| Compound | Space group | Theory | Volume [Å³ per atom] | lab value |
|---|---|---|---|---|
| tetragonal KTlLa₄O₄Te₃ | I4mm, tetragonal | r²SCAN | 25.3 | - |
| monoclinic Ag₅Pd₂In₅(SO₄)₁₂ | P2/m, monoclinic | HSE | 13.8 | - |
| O3-NaTiO₂ | R3̄m, rhombohedral | DFT-LDA | 9.9 | - |
| SiP2O7 | P63/m | r²SCAN | 11.6 | SiP2O7 (P21/c): volume 10.88 Å³/atom (diffraction) |